Within PET-OMat-S (machine-learned potential), ZnCdAl (space group #99) (uniaxial strain ε = -3% along [110]) is found to have an average volume per atom of 19.0 Å³ per atom.
O3-KCrS2 (non-spin-polarized) was studied in DFT-r2SCAN, where its average volume per atom equals 18.9 Å³ per atom. Experimentally, KCrS2 (R-3m) has a volume of 19.99 Å³/atom (diffraction).
LaNi2Si3 (space group #191) ((0001) biaxial strain, ε = +0.8%) was studied in DFT-PBEsol, where its lattice parameter a equals 5.233 angstrom, its length of lattice vector c equals 3.794 angstrom, its crystallographic density D_x equals 6.286 g cm⁻³, its ⟨d_NN⟩ equals 2.524 angstrom, its minimum distance from La to its nearest neighbors equals 3.021 angstrom and its longest La bond length in the first coordination shell equals 3.232 angstrom.
Mg5ZnO6 (space group #65) was studied in DFT-PBE, where its calculated band gap equals 2.65 eV.
In3P2As (space group #9) was studied in GFN1-xTB (tight binding), where its average volume per atom equals 27.0 Å³ per atom.
Within DFT-PBEsol, W2CuPt (space group Pmm2) is found to have an average volume per atom of 14.4 Å³ per atom.
Within WC, YScO3 (space group #156) is found to have a hole effective mass (harmonic mean over directions) of 0.884 m_0.
Within DFT-r2SCAN, ordered SnSe1.25S0.75 (space group #8) ((010) biaxial strain, ε = -1%) is found to have an average volume per atom of 25.5 Å³ per atom.